DFT results

crystal  space group  theory  remark  result  lab value
potassium thioantimonate (K3SbS4)  Cmc21  PBE0  -  cell volume per atom 30.1 Å³/atom  volume 29.12 Å³/atom (diffraction)
stibnite antimony sulfide  Pnma  revPBE  it relaxed far from the starting structure; from a calculation that gave no moduli  C11 1.1 GPa; C12 1.0 GPa; C13 1.2 GPa; C33 13.1 GPa; C44 15.8 GPa; C66 -0.3 GPa  -
rock-salt sodium chloride  -  BEEF-vdW  -  unit-cell parameter a 5.709 Å  a = 5.641 Å (299 K, X-ray diffraction)
alpha-scandium  -  BEEF-vdW  -  net spin moment 0.48 μ_B/atom  -
ZnIn2Te4  I-4  r²SCAN  -  unit-cell parameter a 6.207 Å; lattice constant c 12.481 Å  a = 6.122, c = 12.24 Å (defect chalcopyrite, 298 K)
α-KHF2  I4/mcm  r2SCAN0  the highest polar mode's  TO(Γ) frequency 1352 cm-1  -
spinel iron chromium sulfide  -  OFR2  -  formation energy from the elements -0.76 eV per atom  formation enthalpy -566.8 kJ/mol, or -0.8392 eV/atom (daubreelite, 298.15 K)
galaxite (manganese aluminate)  -  LDA  -  C33 295 GPa; C44 87.2 GPa; C66 87.2 GPa  C44 124.9 GPa (single crystal, Brillouin scattering)
calcite-type gallium borate  R-3c  PBE0  -  cell volume per atom 8.6 Å³/atom  volume 8.53 Å³/atom (100 K, diffraction)
zinc-blende ZnS  F-43m  r2SCAN0  -  formation energy from the elements -1.09 eV per atom  formation enthalpy -206.1 kJ/mol
thenardite (sodium sulphate)  Fddd  r2SCANh  -  static dielectric constant 5.2  static permittivity 7.9 (298 K)
Sr3Cu2Sc2O5S2  I4/mmm  r2SCAN+D3  -  cell volume per atom 15.1 Å³/atom  volume 15.42 Å³/atom (diffraction)
FeB-type thorium monosilicide  -  r2SCAN+D4  -  unit-cell parameter a 7.971 Å; b 4.109 Å; lattice constant c 5.899 Å  a = 7.88, b = 4.15, c = 5.89 Å (diffraction, on the paper's own axes)
calcite-type iron carbonate  -  revPBE+D3  D3 may have made this false; in its own antiferromagnetic order  net spin moment 0.00 μ_B/atom  -
LiSrBO3  P21/c  optB86b-vdW  -  cell volume per atom 11.7 Å³/atom  volume 11.64 Å³/atom (diffraction)
KEuGeS4  P21  HSEsol  -  unit-cell parameter a 6.539 Å; b 6.652 Å; lattice constant c 8.579 Å; lattice parameter β 107.17 °  -
potassium ytterbium tungstate (KYbW2O8)  C2/c  PBE+U  -  spin magnetic moment of Yb 0.84 μB  -
perite (PbBiO2Cl)  -  B3LYP  -  unit-cell parameter a 5.731 Å; b 13.010 Å; lattice constant c 5.658 Å  a = 5.627, b = 12.425, c = 5.575 Å (diffraction, on the paper's own axes)
celestine (strontium sulfate)  -  r2SCAN+D4  -  cell volume per atom 12.7 Å³/atom  volume 12.79 Å³/atom (diffraction)
magnesium chromite (MgCr2O4)  Cmcm  r²SCAN  -  unit-cell parameter a 2.841 Å; lattice constant c 9.669 Å  a = 2.851, b = 9.489, c = 9.679 Å (powder, X-ray diffraction, on the paper's own axes)
barium zinc fluoride (BaZnF4)  Cmc21  vdW-DF3-opt2  -  unit-cell parameter a 4.230 Å; b 14.483 Å; lattice constant c 5.818 Å  a = 4.197, b = 14.546, c = 5.839 Å (295 K, diffraction, on the paper's own axes)
C15 TaCo2  Fd-3m  r2SCAN+rVV10  -  cohesive energy per atom 6.22 eV per atom  -
Zr3Al  Pm-3m  PBE  -  spin magnetic moment of Zr 0.00 μB  -
pyrite FeS2  Pa-3  rVV10  -  modulus of elasticity in shear (isotropic) 124 GPa; polycrystalline elastic modulus E 288 GPa; orientation-averaged Poisson's ratio 0.164; C11 362 GPa; C12 33.9 GPa; C13 33.9 GPa  shear modulus 125.7 GPa (295 K, Voigt-Reuss-Hill average of measured elastic constants), Young's modulus 299.9 GPa (pyrite), Poisson's ratio 0.137 (pyrite), C11 379.4 GPa (pyrite, single crystal, 298 K), C12 31 GPa (single crystal, ultrasonic)